DFT results

When ReAl5 [Amm2, no. 38] is calculated with r²SCAN, the lattice parameter a is 4.597 Å, the cell parameter along the b axis is 8.167 Å, the lattice parameter c is 4.716 Å, the density is 6.024 g/cm³, the mean nearest-neighbour (NN) spacing is 2.657 Å and the average bond length from Re to its 12 closest atoms is 2.733 Å. We ran r²SCAN on BaRh3Sn2 [P6/mmm, no. 191] and found that its lattice parameter a is 6.049 Å, its lattice parameter c is 3.990 Å, its density is 8.976 g/cm³ and its mean nearest-neighbour (NN) spacing is 2.792 Å. We ran HSE on CsNa2RhCl6 [R-3, no. 148] (pressurized to 6 GPa) and found that its lattice parameter a is 6.249 Å, its lattice parameter c is 20.94 Å, its density is 3.479 g/cm³ and its mean nearest-neighbour (NN) spacing is 2.463 Å. We ran r²SCAN on AlBNAs [R3m] and found that its lattice parameter a is 3.250 Å, its lattice parameter c is 16.25 Å, its density is 4.247 g/cm³, its mean nearest-neighbour (NN) spacing is 1.796 Å, its smallest first-neighbour distance of aluminum is 1.951 Å and its distance from aluminum to the furthest atom in its first coordination sphere is 1.951 Å. When LaMn2Ge2N [Cmmm, no. 65] (under biaxial strain of +2% in the (001) plane) is calculated with GGA-PBEsol, the lattice parameter a is 5.759 Å, the cell parameter along the b axis is 5.769 Å, the lattice parameter c is 5.447 Å, the density is 7.488 g/cm³, the mean nearest-neighbour (NN) spacing is 2.303 Å and the smallest first-neighbour distance of lanthanum is 2.724 Å. We ran r²SCAN on Cd3STe2 [Imm2, no. 44] and found that its lattice parameter a is 4.481 Å, its cell parameter along the b axis is 13.46 Å, its lattice parameter c is 6.293 Å, its density is 5.465 g/cm³ and its mean nearest-neighbour (NN) spacing is 2.648 Å. We ran r²SCAN on NbNi3 [Pm-3m, no. 221] and found that its lattice parameter a is 3.651 Å, its density is 9.179 g/cm³ and its mean nearest-neighbour (NN) spacing is 2.582 Å. We ran r²SCAN on ordered In0.6Al0.4P [Imm2, no. 44] and found that its lattice parameter a is 4.047 Å, its cell parameter along the b axis is 20.24 Å, its lattice parameter c is 5.733 Å, its density is 3.913 g/cm³ and its mean nearest-neighbour (NN) spacing is 2.426 Å. As measured, Cu3Sn (Pmmn) has a = 4.32, b = 5.49, c = 4.74 Å (diffraction, on the paper's own axes). As measured, unstrained Cu3Sn (orthorhombic Cu3Ti type, Pmmn) has a density of 8.9 g/cm³. We ran r²SCAN on Cu3Ti-type Cu3Sn (under biaxial strain of -0.8% in the (001) plane) and found that its lattice parameter a is 4.246 Å, its cell parameter along the b axis is 5.433 Å, its lattice parameter c is 4.841 Å, its density is 9.200 g/cm³, its mean nearest-neighbour (NN) spacing is 2.606 Å and its smallest first-neighbour distance of tin is 2.696 Å. We ran r²SCAN on MgCd2AsClI2 [Pm, no. 6] and found that its lattice parameter a is 7.414 Å, its cell parameter along the b axis is 4.411 Å, its lattice parameter c is 7.451 Å, its density is 4.180 g/cm³, its mean nearest-neighbour (NN) spacing is 2.622 Å and its cell angle beta (conventional cell) is 91.44 degrees. When RhPt5 [Cmmm, no. 65] (under biaxial strain of -1.5% in the (010) plane) is calculated with r²SCAN, the lattice parameter a is 3.855 Å, the cell parameter along the b axis is 11.99 Å, the lattice parameter c is 3.860 Å, the density is 20.07 g/cm³, the mean nearest-neighbour (NN) spacing is 2.728 Å and the smallest first-neighbour distance of platinum is 2.728 Å. When ordered Hg0.4Zn0.6S [R3m, no. 160] is calculated with r²SCAN, the lattice parameter a is 3.933 Å, the lattice parameter c is 49.20 Å, the density is 5.726 g/cm³ and the mean nearest-neighbour (NN) spacing is 2.373 Å. We ran r²SCAN+rVV10 on Ni5SbTe2 [I4/mmm, no. 139] and found that its lattice parameter a is 3.773 Å, its lattice parameter c is 18.99 Å, its density is 8.235 g/cm³, its mean nearest-neighbour (NN) spacing is 2.505 Å, its smallest first-neighbour distance of antimony is 2.567 Å and its distance from antimony to the furthest atom in its first coordination sphere is 2.668 Å. We ran r²SCAN on TaW3Ag2 [Cmmm, no. 65] and found that its lattice parameter a is 3.189 Å, its cell parameter along the b axis is 4.430 Å, its lattice parameter c is 14.09 Å, its density is 15.82 g/cm³ and its mean nearest-neighbour (NN) spacing is 2.727 Å. When Hf2MnRh [P4/mmm, no. 123] (uniaxial [110] strain of -0.8%) is calculated with r²SCAN, the lattice parameter a is 3.184 Å, the lattice parameter c is 6.400 Å, the density is 13.17 g/cm³, the mean nearest-neighbour (NN) spacing is 2.730 Å, the smallest first-neighbour distance of manganese is 2.707 Å and the distance from manganese to the furthest atom in its first coordination sphere is 2.729 Å. We ran HSE on K3ScCl6 [R-3, no. 148] (uniaxial [0001] strain of +0.8%) and found that its lattice parameter a is 7.712 Å, its lattice parameter c is 18.23 Å, its density is 1.988 g/cm³, its mean nearest-neighbour (NN) spacing is 2.693 Å, its smallest first-neighbour distance of chlorine is 2.500 Å and its distance from chlorine to the furthest atom in its first coordination sphere is 2.500 Å. When NbNi2 [Cmcm] (+0.8% biaxial strain in the (001) plane) is calculated with r²SCAN, the lattice parameter a is 7.866 Å, the cell parameter along the b axis is 4.527 Å, the lattice parameter c is 4.409 Å, the density is 8.897 g/cm³, the mean nearest-neighbour (NN) spacing is 2.537 Å and the smallest first-neighbour distance of nickel is 2.537 Å. Measurements on unstrained CaO2 (I4/mmm) find a density of 3.23 g/cm³. When calcium peroxide (CaO2) [C2/c, no. 15] (under biaxial strain of -3% in the (001) plane) is calculated with r²SCAN, the lattice parameter a is 6.889 Å, the cell parameter along the b axis is 3.461 Å, the lattice parameter c is 6.788 Å, the density is 3.342 g/cm³, the mean nearest-neighbour (NN) spacing is 1.786 Å and the smallest first-neighbour distance of calcium is 2.370 Å. We ran r²SCAN on NbMoN2 [Pmc21] and found that its lattice parameter a is 2.854 Å, its cell parameter along the b axis is 5.819 Å, its lattice parameter c is 5.035 Å, its density is 8.612 g/cm³ and its mean nearest-neighbour (NN) spacing is 2.195 Å. We ran r²SCAN on Zr2RuIn [P4/mmm] (at 4 GPa) and found that its lattice parameter a is 3.149 Å, its lattice parameter c is 7.794 Å, its density is 8.561 g/cm³, its mean nearest-neighbour (NN) spacing is 2.872 Å, its smallest first-neighbour distance of ruthenium is 2.779 Å and its distance from ruthenium to the furthest atom in its first coordination sphere is 2.779 Å. In experiments on unstrained InTe (I4/mcm), the density is 6.29 g/cm³ (298 K). When indium monotelluride (InTe) [R-3m, no. 166] (under biaxial strain of -1.6% in the (0001) plane) is calculated with r²SCAN+D3(BJ), the lattice parameter a is 4.255 Å, the lattice parameter c is 27.04 Å, the density is 5.697 g/cm³, the mean nearest-neighbour (NN) spacing is 2.804 Å, the smallest first-neighbour distance of tellurium is 2.834 Å and the distance from tellurium to the furthest atom in its first coordination sphere is 2.834 Å. When Ti4VPd3 [P4/mmm, no. 123] is calculated with r²SCAN, the lattice parameter a is 2.914 Å, the lattice parameter c is 14.45 Å, the density is 7.599 g/cm³ and the mean nearest-neighbour (NN) spacing is 2.725 Å. We ran r²SCAN on ordered AlAs0.625Sb0.375 [R3m, no. 160] and found that its lattice parameter a is 4.147 Å, its lattice parameter c is 81.43 Å, its density is 3.927 g/cm³ and its mean nearest-neighbour (NN) spacing is 2.503 Å. We ran GGA-PBEsol on CaMgRh2N2 [P4/mmm, no. 123] and found that its lattice parameter a is 4.744 Å, its lattice parameter c is 3.758 Å, its density is 5.856 g/cm³ and its mean nearest-neighbour (NN) spacing is 2.043 Å. We ran GGA-PBEsol on SrCaMgS3 [C2/c, no. 15] and found that its lattice parameter a is 6.921 Å, its cell parameter along the b axis is 11.87 Å, its lattice parameter c is 6.911 Å, its density is 3.096 g/cm³, its mean nearest-neighbour (NN) spacing is 2.710 Å and its cell angle beta (conventional cell) is 110.4 degrees. When CdHg4S4Se [R3m, no. 160] is calculated with r²SCAN, the lattice parameter a is 4.223 Å, the lattice parameter c is 51.64 Å, the density is 7.006 g/cm³ and the mean nearest-neighbour (NN) spacing is 2.572 Å. When InAlWO6 [P-31c, no. 163] (under biaxial strain of +1% in the (0001) plane) is calculated with r²SCAN, the lattice parameter a is 5.032 Å, the lattice parameter c is 9.097 Å, the density is 7.019 g/cm³, the mean nearest-neighbour (NN) spacing is 1.941 Å, the smallest first-neighbour distance of aluminum is 1.908 Å and the distance from aluminum to the furthest atom in its first coordination sphere is 1.908 Å. In experiments on NbF4 (I4/mmm), a = 4.088, c = 8.135 Å (single crystal, 293 K, single-crystal X-ray diffraction) and the density is 4.01 g/cm³ (tetragonal, 298 K). We ran r²SCAN+D3(BJ) on NbF4 [I4/mmm] and found that its lattice parameter a is 4.074 Å, its density is 4.271 g/cm³, its mean nearest-neighbour (NN) spacing is 1.939 Å and its average bond length from Nb to its 6 closest atoms is 1.983 Å. When Sn2GeSe3 [P3m1, no. 156] (under biaxial strain of +0.8% in the (11-20) plane) is calculated with GGA-PBEsol, the lattice parameter a is 4.128 Å, the lattice parameter c is 10.22 Å, the density is 6.058 g/cm³, the mean nearest-neighbour (NN) spacing is 2.846 Å, the smallest first-neighbour distance of germanium is 2.756 Å and the distance from germanium to the furthest atom in its first coordination sphere is 2.942 Å. We ran r²SCAN on SrNiRuGe2 [F222, no. 22] and found that its lattice parameter a is 5.768 Å, its cell parameter along the b axis is 5.771 Å, its lattice parameter c is 11.15 Å, its density is 7.025 g/cm³, its mean nearest-neighbour (NN) spacing is 2.572 Å and its average bond length from Ge to its 4 closest atoms is 2.400 Å. We ran r²SCAN on ScInN2 [R3m] and found that its lattice parameter a is 3.506 Å, its lattice parameter c is 16.98 Å, its density is 5.173 g/cm³, its mean nearest-neighbour (NN) spacing is 2.117 Å, its smallest first-neighbour distance of indium is 2.165 Å and its distance from indium to the furthest atom in its first coordination sphere is 2.176 Å. We ran r²SCAN on NbTiSi [I4/mmm, no. 139] and found that its lattice parameter a is 3.623 Å, its lattice parameter c is 14.39 Å, its density is 5.935 g/cm³, its mean nearest-neighbour (NN) spacing is 2.619 Å and its average bond length from Ti to its 8 closest atoms is 2.604 Å.